HSEsol gives the (001) surface of HfTaSi (I4/mmm) (14.5 Å film) a computed band-gap energy of 0.00 eV.

r2SCAN meta-GGA gives the I_Te defect (next to 3 In, 2 Pb and 1 Th) in ThIn2PbTe4 (No. 10) (1 in 16) a substitution energy E_sub of 0.25 eV.

BLYP predicts that magnesium telluride (No. 59) has a mean atomic volume of 39.0 Å3/atom. When MgTe (P63mc) is measured, the volume is 32.42 Å³/atom (diffraction).

DFT (PBEsol) predicts that the (0001) surface of HfPd3 (R-3m) (18.3 Å film) has a specific surface energy of 1.78 J m⁻².

DFT (PBEsol) predicts that the InBiS2 (010) surface (No. 12) (5.6 Å film) has a specific surface energy of 0.37 J m⁻².

rVV10 gives a two-dimensional structure of Cu2MoBr6 (No. 148) (1 layer) a density of states within about 0.2 eV of the Fermi energy of 0.598 states/eV per atom, a spin polarisation near the Fermi level of 96.57 % and a maximum local spin moment of 1.829 μ_B.

DFT (PBEsol) predicts that a thin film exposing the (110) face of ordered Ta1.5Nb0.5Mn (about 9 Å thick ({110} on the underlying cubic axes)) has an a-axis length of 4.360 Å, a unit-cell edge length b of 9.556 Å, an average nearest-neighbor distance ⟨d_NN⟩ of 2.568 Å and a vertical distance between the top and bottom atoms of 6.770 Å.

mBEEF gives PdCu4 (No. 12) a density of states within about 0.2 eV of the Fermi energy of 0.307 states/eV per atom.

DFT-LDA gives the Ge_Ga defect (site 5 of 7) in ordered Ga0.875Al0.125Te0.5Se0.5 (No. 156) (1 in 21) (remark: doubtful: it includes the strain energy of another functional's geometry) a substitution energy E_sub of 1.20 eV.

DFT (PBEsol) predicts that Zr2NbPd (No. 123) has a bulk elastic modulus of 142 GPa.

PET-OMat-S+D3(BJ) (machine-learned potential) gives Cu2ZrSe3 (No. 11) a bulk elastic modulus of 42 GPa.

r2SCAN meta-GGA predicts that the disodium cyanamide (010) surface (No. 12) (14.8 Å film) has a valence band maximum below the vacuum level of 4.58 eV.

r2SCAN+D3(BJ)+SOC predicts that the neutral B_i defect in RuIr6Ga (No. 123) (32-atom cell) has a density of states within about 0.4 eV of the Fermi energy of 0.648 states/eV per atom.

HSE06 hybrid DFT predicts that CsNa2Bi (No. 225) has a computed min. direct gap of 0.538 eV.

OFR2 predicts that the P_As defect (site 4 of 4) in ordered In0.875Ga0.125As0.5Sb0.5 (No. 6) (1 in 8) (remark: doubtful: it includes the strain energy of another functional's geometry) has a substitution energy E_sub of 0.05 eV.

DFT (PBEsol) gives the Ni2HfGe2 (100) surface (No. 139) (3.8 Å film) a specific surface energy of 1.78 J m⁻².

SevenNet-l3i5 (machine-learned potential) gives the Pb_Ge defect in L12 Fe3Ge (1 in 8) a substitution energy E_sub of 2.18 eV.

HSE06 hybrid DFT predicts that vanadium at the W position in Zr3WN6 (No. 36) (1 in 4) has a computed largest spacing between adjacent energy levels near the Fermi level of 2.331 eV and a computed energy gap between occupied and unoccupied states of 0.000 eV.

DFT (PBEsol) predicts that the Ag_Ni defect in Pd4NiCuSn2 (No. 47) (1 in 4) has a substitution energy E_sub of 0.55 eV.

HSE06 hybrid DFT predicts that the Mg2ScZn (100) surface (No. 139) (4.5 Å film) has a computed band-gap energy of 0.00 eV.

r2SCAN+D3(BJ) predicts that Sb2TeSe4 (No. 12) has a Voigt–Reuss–Hill shear modulus of 8.95 GPa, a Young's modulus E in the Hill approximation of 21.63 GPa, a Γ-point frequency of the computational cell's topmost phonon branch of 239.5 cm-1 and a Poisson's ratio ν_H in the Hill approximation of 0.209.

DFT (PBEsol) predicts that Ti3Ir2Pt (No. 123) has a bulk elastic modulus of 235 GPa.

r2SCAN+SOC predicts that the NbW3Mo2 (110) surface (No. 74) (6.1 Å film) (remark: doubtful: it includes the strain energy of another functional's geometry) has a specific surface energy of 3.67 J m⁻².

vdW-DF predicts that a neutral Os vacancy in Ba6Os2N6O (R-3) (30-atom cell) has a density of states within about 0.4 eV of the Fermi energy of 0.605 states/eV per atom, a spin polarisation near the Fermi level of 3.90 %, a total spin magnetic moment of the cell of 0.551 μ_B and a maximum local spin moment of 0.199 μ_B.

SevenNet-l3i5+D3(BJ) (machine-learned potential) predicts that the neutral V_In defect (site 1 of 3) in Y2Sc2In3N7 (No. 160) (42-atom cell, from the pure elements) has a formation energy of 3.47 eV.

DFT (PBEsol) predicts that Sn substituting for Mg in Mg4Pd3In (P4/mmm) (1 in 16) has a density of states within about 0.4 eV of the Fermi energy of 0.335 states/eV per atom.

PBEsol+D3(BJ) gives the MgCu2Zn4 (0001) surface (No. 166) (18.5 Å film) a work function of 3.98 eV.

r2SCAN+D3(BJ)-ATM predicts that Cu substituting for Mg in MgCdZn2Se4 (I-42m) (1 in 5) has a substitution energy E_sub of 3.10 eV.

GFN1-xTB (tight binding) predicts that ZrMo3S8 (Imm2) (remark: doubtful: it relaxed to a cell whose proportions differ from the given one's by over 8%) has a density of states within about 0.4 eV of the Fermi energy of 0.353 states/eV per atom.

DFT (PBEsol) gives BaPd4Bi2 (P42/mnm) a density of states within about 0.4 eV of the Fermi energy of 0.562 states/eV per atom.

HSE06 hybrid DFT gives the SrAu2ZnSn (100) surface (No. 119) (4.4 Å film) (remark: doubtful: it includes the strain energy of another functional's geometry) a specific surface energy of 0.81 J m⁻².

HSEsol gives a thin film exposing the (100) face of Rb2NbO3F (about 10 Å thick, with Na for the outermost Rb) a computed min. direct gap of 2.983 eV.